DFT results

When NiAs-type AsTi (P63/mmc, No. 194) is calculated with GGA-PBEsol, the volume per atom is 17.1 Å³ per atom. We ran GGA-PBE on rock-salt BN and found that its volume per atom is 5.4 Å³ per atom. Measurements on BN (F-43m) find a volume of 5.91 Å³/atom (diffraction). We ran MACE-MPA-0 (machine-learned potential) on C3GePbSi2Sn (Pm, No. 6) and found that its volume per atom is 16.2 Å³ per atom. We ran r2SCAN meta-GGA on Nb2O9Sr3Ta (P-3m1, No. 164) and found that its volume per atom is 13.2 Å³ per atom. We ran PET-OMAD-S (machine-learned potential) on Pd3Zn (P63/mmc, No. 194) and found that its volume per atom is 14.2 Å³ per atom. We ran PET-OMAD-S (machine-learned potential) on Ga2NP (P3m1, No. 156) and found that its volume per atom is 15.5 Å³ per atom. We ran SevenNet-0 (machine-learned potential) on hexagonal close-packed Rh and found that its volume per atom is 14.3 Å³ per atom. Measurements on Rh (Fm-3m) find a volume of 13.75 Å³/atom (diffraction). We ran r2SCAN meta-GGA on BaNb2O6 (P-31m, No. 162) and found that its volume per atom is 15.6 Å³ per atom. When BaNb2O6 (P21/c) is measured, the volume is 13.86 Å³/atom (diffraction).